TaNbS2Te2 (P-6m2) (+1.5% biaxial strain in the (0001) plane) was studied in r²SCAN+rVV10, where its near-Fermi-level density of states (DOS, window half-width ≈ 0.2 eV) equals 0.802 states/eV per atom.
orthorhombic Ag2AlCu2 (#71) was studied in EAM (force field), where its cell volume per atom equals 15.2 Å^3/atom.
Al2In2BiAs2Sb (Pmm2) (-2% uniaxial strain along [010]) was studied in DFT (LDA), where its strain energy equals 2.551 meV/atom and its uniaxial stress (tension positive) equals -1.382 GPa.
NaCl-type GaN (uniaxial strain ∥ [111]: +1.6%, transverse dimensions constant) was studied in GFN1-xTB (tight binding), where its strain energy equals 1.769 meV/atom and its uniaxial stress (tension positive) equals 3.183 GPa.
Within PET-OMat-S (machine-learned potential), rhombohedral C5HfSi4 (#160) is found to have a ΔHf of -0.13 eV/atom.
γ-Ge3N4 (Fd-3m) was studied in DFT-PBEsol, where its GH equals 168.2 GPa and its E_Hill equals 407.3 GPa. In the lab, it shows a shear modulus of 188 GPa (laser ultrasonics).
monoclinic MoW7 (#12) was studied in DFT-PBE, where its a equals 5.506 Å, its lattice parameter b equals 8.990 Å, its cell length c equals 5.510 Å, its density equals 17.86 g/cm3, its mean nearest-neighbour distance equals 2.752 Å and its lattice parameter β (conventional cell) equals 109.5 deg.
rhombohedral AuP2Tl (#160) was studied in DFT-r2SCAN, where its cell volume per atom equals 24.0 Å^3/atom.